Calculated properties

| Compound | Space group | Case | Functional | Result | lab value |
|---|---|---|---|---|---|
| vanadium(III) nitride (VN) | P6₃mc | - | revPBE | V/N 10.9 Å³/atom | VN (Fm-3m): volume 8.77 Å³/atom (diffraction) |
| FeCoSi₄ | R3̄m | pressurized to 10 GPa | PET-OMat-S (machine-learned potential) | V/N 12.4 Å³/atom | - |
| CaMg₂Bi₂ | P3̄m1 | under uniaxial strain of -1% in the [11̄00] direction | PBE | theoretical smallest valence-to-conduction band gap at the same k-point 0.579 eV | - |
| ZrTi3N4 | Pm-3m | +1% uniaxial strain along [001] | PBEsol | density of states N(E) averaged over approximately E_F ± 0.2 eV 0.417 states/eV per atom; ΔE vs. the undeformed cell 1.282 meV atom⁻¹; axial stress under uniaxial loading (tensile positive) 4.571 GPa | - |
| BaYCrO4 | Pnma | - | PBE+U | lattice parameter a 6.722 Å; b-axis lattice constant 5.761 Å; lattice parameter c 9.994 Å | - |
| NiNbO₂S₂ | Pm | pressurized to 8 GPa | PBE | density of states N(E) averaged over approximately E_F ± 0.2 eV 0.535 states/eV per atom | - |
| PtNiGeSi | Pmn2₁ | under uniaxial strain of +1.6% in the [001] direction | PBE | density of states N(E) averaged over approximately E_F ± 0.2 eV 0.276 states/eV per atom | - |
| Mg₄CGe | P4/mmm | - | PBE0 | theoretical smallest valence-to-conduction band gap at the same k-point 0.807 eV | - |
| ordered Ge₀.₅Si₀.₅O₂ | Cc | (001) biaxial strain, ε = +1.6% | PBE | electron effective mass 0.57 m₀ | - |
| ordered Cd₀.₇₅Zn₀.₂₅S | Pm | - | r2SCAN | hole conductivity effective mass (directional harmonic mean) 0.463 m₀ | - |
| ordered Si₀.₅Ge₀.₅ | C2/m | - | r2SCAN | theoretical smallest valence-to-conduction band gap at the same k-point 0.668 eV | - |
| HfO2 | Fm-3m | on the lattice of CeO2 | vdW-DF-cx+U | theoretical band gap 3.14 eV | unstrained HfO2 (amorphous): band gap 5.7 eV (electron energy loss spectroscopy) |